{"compound": "ZnNiIrNb", "space_group": "I-4m2, no. 119", "method": "DFT-PBEsol", "electronic density of states near the Fermi level (within about 0.2 eV) [states/eV per atom]": 0.601, "mean Fermi speed [10⁵ m/s]": 1.847, "modulus of rigidity (Hill average) [GPa]": 69.40, "E_VRH [GPa]": 189.3, "elastic modulus C11 [GPa]": 258.3, "elastic modulus C12 [GPa]": 220.9}
{"compound": "ScCd2NaSe3S", "space_group": "Cm, no. 8", "method": "WC", "remark": "doubtful: it includes the strain energy of another functional's geometry", "E_f [eV/atom]": -0.95}
{"compound": "HfS3", "space_group": "P21/m, no. 11", "system": "-4.5% uniaxial strain along [010], other dimensions held", "method": "rev-vdW-DF2", "energy difference ΔE with respect to the unstrained lattice [meV atom⁻¹]": 22.61, "stress along the uniaxial loading direction (positive for tension) [GPa]": -8.155}
{"compound": "rock-salt SnTe", "system": "-1% biaxial strain in the (111) plane", "method": "DFT-PBEsol", "remark": "doubtful: the k-mesh, or the interpolation on it, may be too coarse; without LO-TO splitting", "highest Γ-point phonon frequency [1/cm]": 40, "measured": "unstrained SnTe (rock salt, Fm-3m): zone-centre TO phonon = 3.2 meV (4 K)"}
{"compound": "In2RhIr", "space_group": "P4/mmm, no. 123", "method": "DFT (LDA)", "electronic density of states near the Fermi level (within about 0.4 eV) [states/eV per atom]": 0.442, "alloy formation enthalpy from the Pm-3m parent compounds RhIn and IrIn [meV atom⁻¹]": -9.541}
{"compound": "AlInCdSe3Te", "space_group": "P1, no. 1", "system": "+1.2% uniaxial strain along [100]", "method": "DFT-PBEsol", "lowest ω_opt(Γ) (< 0 if imaginary) [1/cm]": 53.63}
{"compound": "FePTe", "space_group": "P21/c", "method": "GW (G₀W₀@HSE06)", "computed energy band gap [eV]": 1.75}
{"compound": "Hf2ScB6", "space_group": "P6/mmm, no. 191", "method": "DFT (r2SCAN)", "electronic density of states near the Fermi level (within about 0.2 eV) [states/eV per atom]": 0.153}
{"compound": "AgRu5MoW", "space_group": "Amm2, no. 38", "method": "DFT-PBEsol", "electronic density of states near the Fermi level (within about 0.2 eV) [states/eV per atom]": 0.780, "modulus of rigidity (Hill average) [GPa]": 156.0, "E_VRH [GPa]": 399.1, "Hill-averaged Poisson ratio": 0.279, "polycrystalline longitudinal elastic wave velocity vl [km/s]": 6.227, "transverse acoustic velocity vT in polycrystalline form [km/s]": 3.446}
{"compound": "ordered Cd1.5Zn0.5SnO3", "space_group": "C2, no. 5", "method": "hybrid DFT (HSE06)", "remark": "doubtful", "harmonic average of the effective mass of holes over crystal directions [m₀]": 1.306}
{"compound": "LaLuY2O6", "space_group": "Pm", "method": "DFT (r2SCAN)", "unit-cell edge length a [angstrom]": 5.869, "b [angstrom]": 3.670, "unit cell dimension c [angstrom]": 6.525, "density [g/cm3]": 6.946, "average nearest-neighbor distance [angstrom]": 2.260, "interaxial angle β in the conventional cell [°]": 90.99}
{"compound": "ZnMg5O6", "space_group": "P4/mmm, no. 123", "system": "at 1.5 GPa", "method": "PET-MAD-S 1.6 (machine-learned potential)", "mean atomic volume [A^3/atom]": 9.3}
{"compound": "InGa3SbAs3", "space_group": "Amm2", "system": "at 1 GPa", "method": "M06", "computed direct gap Eg,dir [eV]": 1.174}
{"compound": "fluorite-type CrO2", "space_group": "Fm-3m", "method": "DFT (LDA)", "max. atomic spin moment ms [μ_B]": 1.985}
{"compound": "Al2GeS", "space_group": "I-42d", "system": "-1.5% biaxial strain in the (110) plane", "method": "hybrid DFT (HSE06)", "computed direct gap Eg,dir [eV]": 2.007, "energy difference ΔE with respect to the unstrained lattice [meV atom⁻¹]": 4.588, "direction-averaged in-plane stress σip (positive for tension) [GPa]": -2.257}
{"compound": "Ti2MnIn", "space_group": "Cmmm", "method": "hybrid DFT (HSE06)", "electronic density of states near the Fermi level (within about 0.4 eV) [states/eV per atom]": 0.338}
{"compound": "Sr4GeTeI2", "space_group": "P2/m", "system": "+1.5% uniaxial strain along [100]", "method": "DFT (r2SCAN)", "longest I bond length in the first coordination shell [angstrom]": 3.824, "avg. transverse strain εT [%]": -0.363}
{"compound": "NaCl-type GaSb", "method": "DFT-PBEsol", "remark": "without LO-TO splitting", "highest Γ-point phonon frequency [1/cm]": 123, "measured": "GaSb (F-43m): highest zone-centre phonon = 226 cm⁻¹ (by Raman scattering, on a bulk sample)"}
{"compound": "chalcopyrite SnZnP2", "method": "DFT (r2SCAN)", "mean atomic volume [A^3/atom]": 22.6}
{"compound": "monoclinic V2MnO6", "method": "DFT (LDA)", "max. atomic spin moment ms [μ_B]": 4.089}
{"compound": "Al3Cu2", "space_group": "P-3m1, no. 164", "system": "+2% uniaxial strain along [11-20]", "method": "DFT-PBEsol", "mean atomic volume [A^3/atom]": 14.6}
{"compound": "SnTa4C2As", "space_group": "P-6m2, no. 187", "method": "rev-vdW-DF2", "computed energy band gap [eV]": 0.00}
{"compound": "rock-salt TiN", "space_group": "Fm-3m, no. 225", "method": "optPBE-vdW", "mean atomic volume [A^3/atom]": 9.7, "measured": "volume = 9.51 Å³/atom (diffraction)"}
{"compound": "BiYLi2Te4", "space_group": "P2/m, no. 10", "method": "GW (G₀W₀@r2SCAN)", "computed direct gap Eg,dir [eV]": 2.243}
{"compound": "Cd2Ir3Zr2", "space_group": "R-3m, no. 166", "method": "hybrid DFT (HSE06)", "bulk modulus [GPa]": 147}
{"compound": "hcp Ag", "space_group": "P63/mmc, no. 194", "system": "+0.75% shear strain between [11-20] and [0001]", "method": "DFT (LDA)", "computed energy band gap [eV]": 0.00, "measured": "unstrained Ag (Fm-3m): band gap = 0 eV (a metal, no gap)"}
{"compound": "HgBeGeS4", "space_group": "I-4, no. 82", "method": "DFT (r2SCAN)", "remark": "doubtful", "harmonic average of the effective mass of holes over crystal directions [m₀]": 0.447}
{"compound": "L21 InCu2Zr", "system": "at 6 GPa", "method": "DFT-PBEsol", "bulk modulus [GPa]": 160}
{"compound": "BiCaBO4", "space_group": "C2/m, no. 12", "method": "hybrid DFT (HSE06)", "computed energy band gap [eV]": 4.78}
{"compound": "Al2BP2As", "space_group": "I-4m2", "system": "+2% uniaxial strain along [100], other dimensions held", "method": "DFT (r2SCAN)", "average nearest-neighbor distance [angstrom]": 2.248, "min. P–1NN distance [angstrom]": 2.123, "longest P bond length in the first coordination shell [angstrom]": 2.357}
{"compound": "GaZn4Ge", "space_group": "Pmmm, no. 47", "method": "DFT-PBEsol", "computed energy band gap [eV]": 0.00}
{"compound": "CuAg", "space_group": "Pm-3m, no. 221", "method": "vdW-DF3-opt2", "remark": "doubtful", "mean Fermi speed [10⁵ m/s]": 10.52}